Within OFR2, Au2MgSnSr (I-4m2) is found to have a N(E) within ~0.2 eV of EF of 0.528 states/eV per atom. Within PBEsol, Al3Au2Y (P6/mmm) is found to have a N(E) within ~0.2 eV of EF of 0.267 states/eV per atom, a Voigt–Reuss–Hill shear modulus of 55.59 GPa, an E_VRH of 143.5 GPa, an elastic stiffness coefficient c11 of 172.1 GPa, an elastic stiffness coefficient c12 of 71.81 GPa and an elastic stiffness coefficient c13 of 78.58 GPa. Within BLYP, MgRh3B (Pm-3m) is found to have a N(E) within ~0.2 eV of EF of 0.807 states/eV per atom. ordered SnS1.5Te0.5 (Pm) (fixed W2S3Te cell) was studied in rev-vdW-DF2, where its N(E) within ~0.2 eV of EF equals 0.419 states/eV per atom. Within r²SCAN+SOC, famatinite Cu3S4Sb (I-42m) (+1.6% (100) biaxial strain) is found to have a N(E) within ~0.2 eV of EF of 0.160 states/eV per atom, an energy relative to the unstrained structure of 2.491 meV atom⁻¹ and an average in-plane normal stress (+ tensile, − compressive) of 1.318 GPa. CaGa2NiRh (I-4m2) was studied in PBEsol, where its N(E) within ~0.2 eV of EF equals 0.428 states/eV per atom, its Voigt–Reuss–Hill shear modulus equals 38.45 GPa, its E_VRH equals 101.9 GPa, its elastic stiffness coefficient c11 equals 128.1 GPa, its elastic stiffness coefficient c12 equals 78.65 GPa and its elastic stiffness coefficient c13 equals 79.33 GPa. ZrCu2In (Pmmm) was studied in HSE06, where its N(E) within ~0.2 eV of EF equals 0.452 states/eV per atom and its ⟨vF⟩ equals 6.459 10⁵ m/s. Within vdW-DF3-opt2, TaNi2Si3 (P-4m2) is found to have a N(E) within ~0.2 eV of EF of 0.489 states/eV per atom. Within vdW-DF, AsBaSb (Amm2) (remark: doubtful) is found to have a N(E) within ~0.2 eV of EF of 0.312 states/eV per atom. Within TM, Pd3W (I4/mmm) (+2% strain applied along the [110] axis) is found to have a N(E) within ~0.2 eV of EF of 0.682 states/eV per atom, a ⟨vF⟩ of 3.784 10⁵ m/s, an energy relative to the unstrained structure of 5.127 meV atom⁻¹ and a uniaxial stress σ (positive in tension) of 5.407 GPa. Within HSE06, CoNi3 (R-3m) (+2.4% biaxial strain in the (0001) plane, other dimensions held) is found to have a N(E) within ~0.2 eV of EF of 0.395 states/eV per atom, a DOS spin polarization near EF of -43.00 %, a highest spin magnetic moment among all atomic sites of 2.020 μB, an energy relative to the unstrained structure of 14.34 meV atom⁻¹ and an average in-plane normal stress (+ tensile, − compressive) of -1.166 GPa. Experimentally, unstrained CoNi3 (Fm-3m) has an ordered moment of 1.9 μB (for Co, neutron diffraction). Within SG4, InLaMgSc (F-43m) is found to have a N(E) within ~0.2 eV of EF of 0.789 states/eV per atom, a ⟨vF⟩ of 2.620 10⁵ m/s, a Voigt–Reuss–Hill shear modulus of 28.79 GPa, an E_VRH of 73.31 GPa, an elastic stiffness coefficient c11 of 68.23 GPa and an elastic stiffness coefficient c12 of 46.65 GPa. Within PBEsol, Co4ScZn (F-43m) (+1.5% strain applied along the [111] axis) is found to have a N(E) within ~0.2 eV of EF of 1.272 states/eV per atom, a DOS spin polarization near EF of -64.33 %, a highest spin magnetic moment among all atomic sites of 1.261 μB, an energy relative to the unstrained structure of 1.410 meV atom⁻¹ and a uniaxial stress σ (positive in tension) of 2.690 GPa. InIr2Y2 (Immm) was studied in mBEEF, where its N(E) within ~0.2 eV of EF equals 0.677 states/eV per atom. FeGaInMn (Pmmm) (-3% (010) biaxial strain) was studied in LAK, where its N(E) within ~0.2 eV of EF equals 0.332 states/eV per atom, its ⟨vF⟩ equals 6.969 10⁵ m/s, its DOS spin polarization near EF equals -12.37 % and its highest spin magnetic moment among all atomic sites equals 3.611 μB. CGeSi (P-3m1) was studied in AM05, where its N(E) within ~0.2 eV of EF equals 0.135 states/eV per atom. Ag3Cu (Pm-3m) was studied in r2SCAN, where its N(E) within ~0.2 eV of EF equals 0.258 states/eV per atom. Within PBEsol+SOC, As2Pd2Sr (I4/mmm) (fixed SrCo2As2 cell) is found to have a N(E) within ~0.2 eV of EF of 0.779 states/eV per atom. IrNi (Pm-3m) was studied in LDA, where its N(E) within ~0.2 eV of EF equals 1.145 states/eV per atom and its ⟨vF⟩ equals 4.106 10⁵ m/s. Within r²SCAN+rVV10, HfFe4Au (F-43m) is found to have a N(E) within ~0.2 eV of EF of 0.428 states/eV per atom, a DOS spin polarization near EF of -13.53 % and a highest spin magnetic moment among all atomic sites of 2.612 μB. Ag2CaGa3 (P6/mmm) (fixed CaCu2Ga3 cell) was studied in LDA, where its N(E) within ~0.2 eV of EF equals 0.224 states/eV per atom. Within r2SCAN, PbSi3CGe3 (Pmm2) (+3.6% biaxial strain in the (100) plane, other dimensions held) is found to have a N(E) within ~0.2 eV of EF of 0.023 states/eV per atom, an energy relative to the unstrained structure of 31.64 meV atom⁻¹ and an average in-plane normal stress (+ tensile, − compressive) of 6.323 GPa. Within LDA, Y2RhGe (Amm2) is found to have a N(E) within ~0.2 eV of EF of 0.718 states/eV per atom and a ⟨vF⟩ of 3.086 10⁵ m/s. Within PBEsol, As3Se2 (R-3m) is found to have a N(E) within ~0.2 eV of EF of 0.451 states/eV per atom. ordered Hf0.75Ti0.25P (P3m1) was studied in LDA, where its N(E) within ~0.2 eV of EF equals 0.270 states/eV per atom. Within r²SCAN+SOC, NbWS4 (Amm2) is found to have a N(E) within ~0.2 eV of EF of 0.434 states/eV per atom. MoTi (I4/mmm) (fixed TiNb cell) was studied in PBEsol, where its N(E) within ~0.2 eV of EF equals 1.459 states/eV per atom. AsGa3Sb2 (P3m1) was studied in GAM, where its N(E) within ~0.2 eV of EF equals 0.044 states/eV per atom. Within LDA, AgFe2Ni3 (P4/mmm) is found to have a N(E) within ~0.2 eV of EF of 0.797 states/eV per atom, a DOS spin polarization near EF of -51.62 % and a highest spin magnetic moment among all atomic sites of 2.504 μB. Within LDA, V2Pt3Zn (P4/mmm) (+1.5% uniaxial strain along [001], other dimensions held) is found to have a N(E) within ~0.2 eV of EF of 0.589 states/eV per atom, an energy relative to the unstrained structure of 3.481 meV atom⁻¹ and a uniaxial stress σ (positive in tension) of 5.524 GPa. Within r²SCAN-L, BiCoS (Pmn21) (ε_biax = +2.25% in the (010) plane, all other strains zero) is found to have a N(E) within ~0.2 eV of EF of 0.332 states/eV per atom, an energy relative to the unstrained structure of 11.78 meV atom⁻¹ and an average in-plane normal stress (+ tensile, − compressive) of 4.729 GPa. Within LDA, hexagonal FeGe (-3% (10-10) biaxial strain) is found to have a N(E) within ~0.2 eV of EF of 0.893 states/eV per atom, a DOS spin polarization near EF of -46.95 % and a highest spin magnetic moment among all atomic sites of 1.568 μB. Experiment gives unstrained FeGe (B35-type hexagonal kagome (CoSn type), P6/mmm) an ordered moment of 1.5 μB (single crystal, for Fe, neutron scattering).